Computed values

formula  symmetry  lab value  functional  ΔEf [eV per atom]
Co2MgCs2Se4  P42/nnm, tetragonal  -  r²SCAN+rVV10  -0.96
CoBaRaF6  I4mm, tetragonal  -  r2SCAN meta-GGA  -3.52
NaCoRuCl6  P312  -  r²SCAN+U+rVV10  -1.13
AgCuS  Pbcm  -  r²SCANh  -0.22
Cd2Ti3C2  R-3m, rhombohedral  -  r2SCAN meta-GGA  -0.70
Cr2NiS2Cl4  C2/m, monoclinic  -  r²SCAN+rVV10  -1.19
LiInSe2  P-3m1  -  r2SCAN meta-GGA  -0.98
Si4ON4  Pmm2, orthorhombic  -  r2SCAN meta-GGA  -1.42
RhKO2  R-3m, rhombohedral  -  r2SCAN meta-GGA  -1.28
RbPO3  P21/c, monoclinic  formation enthalpy -2.565 eV/atom (298.15 K, National Bureau of Standards evaluation of decomposition pressures)  DFT (PBE)  -2.25
Mo4TlO6  P4/mbm, tetragonal  -  r2SCAN meta-GGA  -1.71
IrCo2NbH  P42/mmc, tetragonal  -  r2SCAN meta-GGA  -0.15
CuK2Cl2F2  I4/mmm, tetragonal  -  r2SCAN meta-GGA  -2.08
PdBaSi2  P4/nmm, tetragonal  -  r2SCAN meta-GGA  -0.34
Rb3SbS4  I-43m, cubic  -  r2SCAN meta-GGA  -1.05
Bi2Te3  Fddd, orthorhombic  Bi2Te3 (R-3m): formation enthalpy -77.4 kJ/mol (298 K)  DFT (PBE)  -0.08
Mn2CaSrO6  Pmc21, orthorhombic  -  r²SCAN+U  -2.51
Zn2Pt4Ca  I4/mmm, tetragonal  -  r2SCAN meta-GGA  -0.57
MgRb2Cl4  I4/mmm, tetragonal  -  r²SCAN+rVV10  -2.31
SiO2  Ama2, orthorhombic  SiO2 (amorphous, glass): formation enthalpy -3.1213 eV/atom  r2SCAN meta-GGA  -3.01
AgInTe2  I-42d  formation enthalpy -123 kJ/mol  r2SCAN meta-GGA  -0.38
Co3Cu2O8  C2/m, monoclinic  -  r2SCAN meta-GGA  -0.99
LaSbTeO6  P6322, hexagonal  -  r2SCAN meta-GGA  -1.94
HfCa2O4  P21/c, monoclinic  -  r²SCAN+rVV10  -3.54